DFT results

Calculations on AlV (Cmmm) with r²SCAN yield a lattice parameter along the a axis of 3.558 Å, a lattice constant b of 3.908 Å, a c-axis length of 4.038 Å, a ρ of 4.609 g/cc, a mean distance to the closest neighbouring atom of 2.643 Å and an average distance d_avg from V to the 12 nearest atoms of 2.714 Å. With HSE, we obtain for Cs4H2ClBr (P2/m) (at 6 GPa) a lattice parameter along the a axis of 7.853 Å, a lattice constant b of 4.221 Å, a c-axis length of 7.351 Å, a ρ of 4.650 g/cc, a mean distance to the closest neighbouring atom of 2.966 Å and an average of the 6 shortest interatomic distances from the Cs site of 3.088 Å. Calculations on delafossite InAgO2 (R-3m) (+2.4% uniaxial strain along [1-100]) with HSE yield a lattice parameter along the a axis of 3.349 Å, a c-axis length of 18.81 Å, a ρ of 7.053 g/cc, a mean distance to the closest neighbouring atom of 2.106 Å, a shortest In–X distance (X in the first shell) of 2.178 Å and a distance from In to its farthest first-shell neighbor of 2.211 Å. Experimentally, unstrained InAgO2 (3-layer polytype, R-3m) has a = 3.276, c = 18.875 Å (powder X-ray diffraction). Calculations on Ga4InPAs4 (R3m) (+1.5% biaxial strain in the (0001) plane) with HSE yield a lattice parameter along the a axis of 4.105 Å, a c-axis length of 49.41 Å, a ρ of 5.005 g/cc, a mean distance to the closest neighbouring atom of 2.457 Å, a shortest P–X distance (X in the first shell) of 2.373 Å and a distance from P to its farthest first-shell neighbor of 2.474 Å.